Calculated properties

cubic AuSn3 (#221) by DFT (r2SCAN) -> average volume per atom 24.3 Å^3/atom
ZrSiC2 (R3m) by PET-MAD-S 1.6+D3(BJ) (machine-learned potential) -> average volume per atom 13.3 Å^3/atom
L12 ScAl3 (#221) by optB88-vdW -> average volume per atom 17.6 Å^3/atom
trigonal ordered Sc0.5Ga0.5N (#156), biaxially strained by -3% in the (0001) plane by DFT-PBEsol -> average volume per atom 12.4 Å^3/atom
tetragonal TiNbTaAl5 (#123) by DFT (r2SCAN) -> average volume per atom 16.1 Å^3/atom
tetragonal Ti3NbCN3 (#99) by SevenNet-l3i5 (machine-learned potential) -> average volume per atom 10.1 Å^3/atom
rock-salt TiB (#225) by DFT-PBEsol -> average volume per atom 11.3 Å^3/atom; vs experimental value: TiB (Pnma): volume = 10.67 Å³/atom (diffraction)
tetragonal Na2HgI4 (#111) by PET-OMat-S+D3(BJ) (machine-learned potential) (remark: doubtful: it relaxed to a cell whose proportions differ from the given one's by over 8%) -> average volume per atom 39.2 Å^3/atom